DFT results

We ran r²SCAN on MgTi2Co2 (P4/mbm) and found that its largest sphere-integrated spin magnetic moment is 0.64 μ_B and its stabilization energy of the best altermagnetic state over the best competing magnetic state is -2.6 meV per magnetic atom. When copper cobalt fluoride (Cu2CoF8) (P-1, triclinic) is calculated with r2SCAN+U+rVV10, the largest sphere-integrated spin magnetic moment is 3.09 μ_B. When CoPd2O6 (P-31m) is calculated with r2SCAN+U+rVV10, the largest sphere-integrated spin magnetic moment is 1.08 μ_B. We ran r2SCAN+U on CrTiSbO6 (P4_2nm, tetragonal) and found that its largest sphere-integrated spin magnetic moment is 2.43 μ_B and its stabilization energy of the best altermagnetic state over the best competing magnetic state is -1.1 meV per magnetic atom. When lanthanum manganese carbide (La12Mn5C15) (P-62m, hexagonal) is calculated with r²SCAN, the largest sphere-integrated spin magnetic moment is 1.72 μ_B. When FeAsO4 (ferric arsenate) (Pmn2_1, orthorhombic) is calculated with r2SCAN+U, the largest sphere-integrated spin magnetic moment is 3.99 μ_B and the stabilization energy of the best altermagnetic state over the best competing magnetic state is -4.6 meV per magnetic atom. Experiment gives FeAsO4 (P21/c) an ordered moment of 4.01 μB (for Fe, 4.2 K, time-of-flight neutron powder diffraction). When cesium gadolinium zinc telluride (CsGdZnTe3) (Cmcm, orthorhombic) is calculated with r2SCAN+rVV10, the largest sphere-integrated spin magnetic moment is 7.02 μ_B and the stabilization energy of the best altermagnetic state over the best competing magnetic state is -1.0 meV per magnetic atom. When lead manganese vanadium chloride (PbMnVCl6) (P-31c, trigonal) is calculated with r2SCAN+U+rVV10, the largest sphere-integrated spin magnetic moment is 4.49 μ_B. When indium chromium chloride (In4CrCl6) (P4/mnc, tetragonal) is calculated with r2SCAN+U+rVV10, the largest sphere-integrated spin magnetic moment is 3.44 μ_B, the average spin splitting within 1 eV below the valence band maximum is 0.014 eV, the average spin splitting in the lowest 1 eV of unoccupied states is 0.001 eV and the stabilization energy of the best altermagnetic state over the best competing magnetic state is -0.1 meV per magnetic atom. When Ag5Br8 (C2/m) is calculated with r2SCAN+rVV10, the largest sphere-integrated spin magnetic moment is 0.22 μ_B. When RuPO4 (Cmcm) is calculated with r²SCAN, the largest sphere-integrated spin magnetic moment is 0.60 μ_B, the average spin splitting within 1 eV below the valence band maximum is 0.009 eV, the average spin splitting in the lowest 1 eV of unoccupied states is 0.023 eV and the stabilization energy of the best altermagnetic state over the best competing magnetic state is 0.8 meV per magnetic atom. We ran r2SCAN+U on thallium indium vanadium fluoride (Tl3InV2F9) (C2/m, monoclinic) and found that its largest sphere-integrated spin magnetic moment is 1.86 μ_B. When Ba2NiTeO6 (Fm-3m, cubic) is calculated with r2SCAN+U, the largest sphere-integrated spin magnetic moment is 1.73 μ_B. When iron phosphide (Fe4P3) (C2/m, monoclinic) is calculated with r²SCAN, the largest sphere-integrated spin magnetic moment is 2.42 μ_B. When Cu(AsF6)F (Imma, orthorhombic) is calculated with r²SCAN, the largest sphere-integrated spin magnetic moment is 0.75 μ_B, the average spin splitting within 1 eV below the valence band maximum is 0.005 eV, the average spin splitting in the lowest 1 eV of unoccupied states is 0.019 eV and the stabilization energy of the best altermagnetic state over the best competing magnetic state is -0.1 meV per magnetic atom. When silver copper fluoride (Ag3CuF6) (P-1, triclinic) is calculated with r2SCAN+U, the largest sphere-integrated spin magnetic moment is 0.83 μ_B.